3R-indium monoselenide by MACE-MPA-0+D3(BJ) (machine-learned potential) => mean atomic volume 30.2 Å³ per atom
Zr5Zn2Sn in Fmmm, no. 69, neutral Zr-on-Zn antisite (Zr_Zn), supercell size: 32 atoms, reference: pure elements by PET-OMat-S (machine-learned potential) => formation energy E_f 0.65 eV
Hf3RuPd2 in P4/mmm by PBEsol => average DOS within approximately ±0.2 eV of the Fermi level 0.679 states/eV per atom, Hill shear modulus 51.36 GPa, Young's modulus (Voigt–Reuss–Hill average) 140.6 GPa, elastic stiffness c11 234.2 GPa, elastic stiffness c12 147.4 GPa, elastic stiffness c13 149.7 GPa
Cu3Sn in P63/mmc, no. 194, Sn-site Mo (Mo_Sn), 1/6 substitution by r²SCAN => average DOS within approximately ±0.4 eV of the Fermi level 0.375 states/eV per atom
Ru4RhAl5 in P4/m, (101) surface, 10.8 Å film by r²SCAN => mean nearest-neighbour (NN) spacing 2.505 Å, distance between the top and bottom atomic planes of the slab 9.974 Å, shortest interatomic contact 2.431 Å
PdGa4Al in I4/mcm, no. 140, neutral Pd-on-Ga antisite (Pd_Ga), supercell size: 24 atoms, reference: pure elements by PBEsol => formation energy E_f -0.58 eV
half-Heusler TiNiGe in F-43m, (110) surface, 11.9 Å film by HSE06 => CBM depth below vacuum 3.78 eV
chalcopyrite silver indium telluride, Te-site S (S_Te), 1/16 substitution by PBEsol => substitution energy E_sub -0.26 eV
(101) Ti4Co5Cu surface in P4/mmm, no. 123, 8.7 Å thick film by PBEsol => average DOS within approximately ±0.2 eV of the Fermi level 0.812 states/eV per atom, spin polarization near EF -6.90 %, largest atomic spin magnetic moment 0.985 μB
(110) CsBr2 surface in I4/mmm, no. 139, 10.3 Å thick film by r²SCAN => computed band gap 2.21 eV
(100) LaPtBN surface in P4/nmm, no. 129, 7.6 Å thick film by r²SCAN+SOC => vacuum work function 3.01 eV
SiSSe in C2/m, no. 12, Si-site B (B_Si), 1/12 substitution by r²SCAN+D3(BJ) => computed largest spacing between adjacent energy levels near the Fermi level 2.284 eV, computed occupied-unoccupied gap 0.112 eV
scheelite-type YVO4 in I41/a, (101) surface, 13.7 Å film by r²SCAN+rVV10 => VBM depth below vacuum 6.15 eV
TiWPt2Al4 in Pmm2, no. 25, Al-site Pb (Pb_Al) (site 2 of 4), 1/16 substitution by r²SCAN => cell parameter a 3.897 Å, unit-cell parameter b 4.044 Å, lattice parameter c 7.862 Å, mean distance between the dopant and its 12 nearest neighbours 2.873 Å, ΔV_atom/V_atom 2.206 %
tetragonal strontium hafnate, Hf-site Ta (Ta_Hf), 25% Ta doping by PBEsol (remark: doubtful) => cell spin magnetic moment 0.208 μB, largest atomic spin magnetic moment 0.069 μB
(010) Ta4TiC5 surface in Immm, no. 71, 8.8 Å thick film by PBEsol => specific surface energy 1.83 J/m²
(001) Pd2Te surface in I4/mmm, no. 139, 8.2 Å thick film by HSE06 => vacuum work function 4.46 eV
YLF (LiYF4) in I41/a, no. 88 by vdW-DF-cx => computed band gap 8.12 eV; vs lab value: band gap = 10.5 eV
Cr4AgZnTe8 in F-43m, no. 216 by PBEsol => magnetization M 0.82 μB per atom
Sc3RhNi2SiGe2 in Amm2, no. 38 by PET-OMat-S (machine-learned potential) => transverse wave speed cT in a polycrystalline solid 3.271 km s⁻¹, elastic-constant Debye temperature TD 433.6 K
Y2Sc2BBr5 in C2/m, no. 12, Br-site Cl (Cl_Br) (next to 3 Sc and 1 Y), 1/15 substitution by HSE06 => average DOS within approximately ±0.4 eV of the Fermi level 0.302 states/eV per atom
Cr2Hf2C3 in R3m by PBEsol (remark: doubtful) => average DOS within approximately ±0.4 eV of the Fermi level 0.478 states/eV per atom, largest atomic spin magnetic moment 0.665 μB
(10-10) MgY2Rh3 surface in P-3m1, no. 164, 4.0 Å thick film by r²SCAN+SOC (remark: doubtful: it includes the strain energy of another functional's geometry) => specific surface energy 1.57 J/m²
Hf3TaSe4Te4 in Cm, no. 8 by rev-vdW-DF2 => mean atomic volume 26.7 Å³ per atom
niobium nitride (NbN) in I41md, no. 109, (110) slab, 4.1 Å thick film by LAK => vacuum work function 2.83 eV; vs lab value: NbN (phase not stated): work function = 3.92 eV
Ca3GeS4 in Pmm2, Te substituting for S (next to 2 Ca and 4 Ge), 1 in 16 by GW (G0W0 from r²SCAN) => computed largest spacing between adjacent energy levels near the Fermi level 1.743 eV, computed occupied-unoccupied gap 1.743 eV
YPtP in P-6m2, no. 187, Y-site Sc (Sc_Y), 1/12 substitution by rMS-RPBEl => substitution energy E_sub 0.59 eV
MgRh2PdB in P2/m, no. 10 by PBEsol => average DOS within approximately ±0.4 eV of the Fermi level 0.766 states/eV per atom
(100) AuSnBi2 surface in Pmmn, no. 59, 3.9 Å thick film by r²SCAN => mean nearest-neighbour (NN) spacing 2.831 Å, distance between the top and bottom atomic planes of the slab 2.348 Å, shortest interatomic contact 2.753 Å
Cs2Pb2STe2 in C2/m, (010) surface, 5.2 Å film by PBEsol => CBM depth below vacuum 1.87 eV
SnSi4CGe4 in I-4m2, no. 119, C-site B (B_C), 1/5 substitution by PBEsol => substitution energy E_sub -1.24 eV
Ba3Tm2O5Cl2 in I4/mmm by PBEsol => cell parameter a 4.335 Å, lattice parameter c 24.62 Å; vs lab value: a = 4.36, c = 24.567 Å (single crystal, 200 K, single-crystal X-ray diffraction)